tetragonal LiInO2(001) slab, film thickness 9.5 Å
functional: HSE06@PBE
calculated band gap: 2.42 eV
observed: LiInO2 (I41/amd): optical gap = 4.0 eV (from a Tauc plot, at an unstated temperature, by diffuse reflectance, on a powder)

orthorhombic Sn2GeSi [Pmm2], Sb atom occupying a Ge lattice site (SbGe), 12.5% Sb substitution
functional: PBEsol
mean density of states in a window of roughly ±0.4 eV centred on EF: 0.146 states/eV per atom

triclinic In5AlPAs5 [P1], neutral P on the As site (PAs) (site 2 of 5), simulation box of 24 atoms
functional: HSE06@PBE
calculated largest eigenvalue gap in the neighborhood of the Fermi level: 0.806 eV
calculated ε(lowest unoccupied) − ε(highest occupied): 0.806 eV

trigonal Si2CGe [P3m1], B atom occupying a C lattice site (BC) (site 1 of 2), substituted fraction x = 1/8
functional: GFN1-xTB (tight binding)
mean density of states in a window of roughly ±0.4 eV centred on EF: 0.083 states/eV per atom

VMn [Pm-3m]
functional: r2SCAN
mean density of states in a window of roughly ±0.4 eV centred on EF: 0.396 states/eV per atom

monoclinic WMoS2Se2 [Pm], free-standing 2D crystal, 3-layer
functional: optB88-vdW
E_vac − E_CBM: 4.23 eV

cubic NiCuSi [F-43m]
functional: vdW-DF
mean density of states in a window of roughly ±0.4 eV centred on EF: 0.468 states/eV per atom

orthorhombic W2MoSi6(001) slab [C222], film thickness 6.6 Å
functional: LDA
E_vac − EF: 4.70 eV

triclinic Zr3Se2S4 [P-1], free-standing 2D crystal, 1 monolayer
functional: LDA
E_vac − E_VBM: 6.31 eV

tetragonal GaAlN2(110) slab [P4/mmm], film thickness 4.1 Å
functional: HSE06@PBE
E_vac − E_CBM: 3.03 eV

monoclinic Ag2CuSn(010) slab [P21/m], film thickness 6.9 Å
functional: RPBE
E_vac − EF: 4.15 eV

MgBi2TiS6 [R3], Zn substituting for Bi (site 2 of 2), 1 in 6
functional: PBEsol
calculated largest eigenvalue gap in the neighborhood of the Fermi level: 0.767 eV
calculated ε(lowest unoccupied) − ε(highest occupied): 0.000 eV

orthorhombic Ag5NiSn2 [Pmm2]
functional: r2SCAN
cell volume per atom: 17.7 Å³ per atom

tetragonal CoAuZn2(110) slab [P4/mmm], film thickness 6.6 Å
functional: PBE
total magnetic moment per atom: 0.24 μB/atom

MgFeF4 [Cmmm], neutral Fe vacancy, 24-atom cell
functional: PBEsol
average displacement of first-nearest-neighbor atoms away from the defect site: 0.122 angstrom
maximum displacement of a host atom from its unrelaxed position: 0.201 angstrom

monoclinic CdZn3O4 [Pm], Cu atom occupying a Zn lattice site (CuZn) (site 1 of 3), substituted fraction x = 1/12
functional: r2SCAN
total spin magnetic moment of the cell: 1 Bohr magnetons
largest local magnetic moment (spin contribution): 0.663 Bohr magnetons

clausthalite (PbSe), (110) surface, film thickness 13.2 Å
functional: WC
E_vac − E_CBM: 3.68 eV
observed: PbSe (Fm-3m): electron affinity = 4.2 eV

trigonal Sc2CS(11-20) slab [P3m1], film thickness 5.6 Å
functional: PBE
remark: doubtful: it includes the strain energy of another functional's geometry
E_surf: 0.83 J m-2

W2MoN3 [P-6m2]
functional: r2SCAN
mean density of states in a window of roughly ±0.4 eV centred on EF: 0.514 states/eV per atom

rhombohedral InGaSSe [R3m], free-standing 2D crystal, 3-layer
functional: PBE+D4
calculated min. direct gap: 0.969 eV

chalcostibite CuSbS2 [Pnma]
functional: PBEsol
formation energy per atom: -0.30 eV/atom
observed: formation enthalpy = -127 kJ/mol (at 298 K, by electromotive force measurements)

chalcopyrite AgGaS2(110) slab [I-42d], film thickness 6.1 Å
functional: PBE0@PBE
E_vac − E_CBM: 3.39 eV

CoCu [P-6m2], (11-20) surface, 6.2 Å film
functional: PBE
average nearest-neighbour interatomic distance: 2.395 angstrom
slab thickness between the outermost nuclei: 5.004 angstrom
shortest interatomic distance d_min: 2.313 angstrom

hexagonal Zr5CuSn3 [P63/mcm], neutral vacancy on the Sn sublattice (VSn), simulation box of 36 atoms
functional: r2SCAN
mean density of states in a window of roughly ±0.4 eV centred on EF: 0.818 states/eV per atom

rock-salt RbF [Fm-3m], (001) surface, 17.2 Å film
functional: PBE+D3
E_vac − E_CBM: 0.81 eV

rhombohedral GaF3, Fe atom occupying a Ga lattice site (FeGa), substituted fraction x = 1/8
functional: LAK
total spin magnetic moment of the cell: 5 Bohr magnetons
largest local magnetic moment (spin contribution): 4.329 Bohr magnetons

tetragonal TiTaCo6 [P4/mmm]
functional: rSCAN
mean density of states in a window of roughly ±0.4 eV centred on EF: 0.967 states/eV per atom

InGaAlP3 [P3m1], neutral Ga-on-In antisite (site 2 of 2), 36-atom cell, from the pure elements
functional: PBE
E_form: -0.55 eV

tetragonal Sr3HfTi2O9 [P4/mmm]
functional: PBE
calculated largest eigenvalue gap in the neighborhood of the Fermi level: 1.754 eV
calculated ε(lowest unoccupied) − ε(highest occupied): 1.754 eV

monoclinic Fe2GaN [P21]
functional: PET-OMat-S (machine-learned potential)
remark: without LO-TO splitting
ω_max(Γ): 626 cm^-1

tetragonal Mg2HfTiO6 [P4/mmm]
functional: MACE-MPA-0 (machine-learned potential)
c44: 48.54 GPa
highest Γ-point phonon frequency of the simulation cell: 881.5 cm^-1
Voigt-Reuss-Hill Poisson ratio ν_VRH: 0.328
speed of sound (longitudinal, polycrystalline): 7.505 km/s
polycrystalline shear wave velocity: 3.799 km/s
ΘD (elastic): 547.6 K

orthorhombic PdTa2Se5 [Cmcm], free-standing 2D crystal, 2-layer
functional: optB86b-vdW
E_vac − EF: 5.20 eV